{"formula": "monoclinic Ga₂S₃", "case": "uniaxial strain ε = -1.5% along [010]", "xc": "r²SCAN", "remark": "without LO-TO splitting", "top zone-centre optical mode [cm-1]": 407, "expt.": "unstrained Ga2S3 (Cc): highest zone-centre phonon = 407 cm⁻¹ (powder, Raman scattering)"}
{"formula": "intermetallic IrNiCu₂Al₄", "sg": "Pmmm", "xc": "HSE", "computed electronic band gap [eV]": 0.00}
{"formula": "CsLiTiF₆ (cesium lithium titanium fluoride)", "sg": "P312", "xc": "GGA-PBEsol", "ε(0)": 6.9}
{"formula": "Sr₂Sb₂O₅", "sg": "C2/m", "xc": "r²SCAN", "remark": "doubtful", "reciprocal of the direction-averaged inverse hole effective mass [m0]": 0.923}
{"formula": "TiNb₂WN₄ (titanium niobium tungsten nitride)", "sg": "P3m1", "xc": "GGA-PBEsol", "remark": "doubtful", "ab-plane electron-phonon resistivity at 300 K [micro-ohm cm]": 43.91, "phonon-limited resistivity along the c axis at 300 K [micro-ohm cm]": 778.1, "electron-phonon coupling strength λ": 0.467, "electron mean free path λ (300 K) [nm]": 6.506}
{"formula": "Mg₂Nb₂S₇ (magnesium niobium sulfide)", "sg": "C2/m", "xc": "GGA-PBEsol", "computed electronic band gap [eV]": 0.43}
{"formula": "Al₃PAsSb", "sg": "C222", "case": "uniaxial strain ε = -2% along [010]", "xc": "GGA-PBEsol", "lowest zone-center optical phonon frequency (negative if imaginary) [cm-1]": 69.71, "average κL at 300 K [W/mK]": 21.09, "average κL at 300 K (isotopically pure) [W/mK]": 21.33}
{"formula": "V3B4", "sg": "Immm", "case": "-1% uniaxial strain along [100]", "xc": "PET-OMat-S (machine-learned potential)", "average volume per atom [Å³/atom]": 8.5, "expt.": "unstrained V3B4 (Immm): volume = 8.62 Å³/atom (295 K, diffraction)"}
{"formula": "Mo₃CP₂", "sg": "R32", "xc": "HSE", "D(E) averaged from about 0.4 eV below to about 0.4 eV above EF [states/eV per atom]": 0.353}
{"formula": "Ca3LaFe4C4", "sg": "I4mm", "case": "-0.5% biaxial strain in the (100) plane", "xc": "SevenNet-0 (machine-learned potential)", "average volume per atom [Å³/atom]": 16.5}
{"formula": "intermetallic Cr₂Ir", "sg": "Cmcm", "case": "+3.38% shear, axes [100] and [010]", "xc": "r²SCAN", "mean distance to the closest neighbouring atom [Å]": 2.526, "shortest bond length from Cr to its first coordination sphere [Å]": 2.479, "maximum first-shell bond length around chromium [Å]": 2.805}
{"formula": "ordered YPd₂Al₀.₅Ga₁.₅", "sg": "Amm2", "xc": "vdW-DF3-opt2", "formation energy from the elements [eV/atom]": -0.80}
{"formula": "RaGaO6I", "sg": "P312", "xc": "r2SCAN+D4", "formation energy from the elements [eV/atom]": -1.65}
{"formula": "K₅AuIBr₃", "sg": "Cm", "xc": "GGA-PBEsol", "ε(0)": 5.7}
{"formula": "SrZrSb (strontium zirconium antimonide)", "sg": "I4/mmm", "xc": "GGA-PBEsol", "average volume per atom [Å³/atom]": 28.4}
{"formula": "BaTiO₃ (barium titanium oxide)", "sg": "R3̄", "xc": "DD-r2SCANH", "computed lowest direct bandgap [eV]": 6.060, "expt.": "BaTiO3 (tetragonal, P4mm): smallest direct gap = 3.05 eV (single crystal, 298 K, from k^2 extrapolation, optical absorption edge)"}
{"formula": "IrCu", "sg": "Pm-3m", "xc": "r²SCAN", "calculated density [g/cm^3]": 16.56, "mean distance to the closest neighbouring atom [Å]": 2.554, "unit-cell edge length a [Å]": 2.949, "avg. NN distance at the Cu site (8 neighbors) [Å]": 2.554}
{"formula": "Ag₂NaAsSe₄", "sg": "I4̄", "xc": "r²SCAN", "electron effective mass [m0]": 0.14}
{"formula": "1T-TiSe₂", "case": "uniaxial strain ε = +1.2% along [11̄00]", "xc": "vdW-DF3-opt1", "D(E) averaged from about 0.2 eV below to about 0.2 eV above EF [states/eV per atom]": 0.333, "mean magnitude of the group velocity on the Fermi surface [10⁵ m/s]": 3.773, "elastic strain energy [meV/atom]": 0.873, "tension-positive uniaxial stress [GPa]": 1.245}
{"formula": "Sr₂Cu₂MgO₂S₂", "sg": "I4/mmm", "xc": "OFR2", "electron effective mass [m0]": 0.27}
{"formula": "La₂SSe₂", "sg": "Immm", "xc": "GGA-PBEsol", "ε(0)": 15.7}
{"formula": "Ti₂Ru₂C₃N", "sg": "Cmmm", "xc": "r²SCAN", "D(E) averaged from about 0.2 eV below to about 0.2 eV above EF [states/eV per atom]": 0.631}
{"formula": "MgHg2ZnSe4", "sg": "R3m", "case": "+2.4% uniaxial strain along [0001]", "xc": "GGA-PBEsol", "lowest zone-center optical phonon frequency (negative if imaginary) [cm-1]": 20.65}
{"formula": "Mg2AuGaSe4", "sg": "I-42m", "xc": "r²SCAN", "average volume per atom [Å³/atom]": 25.3}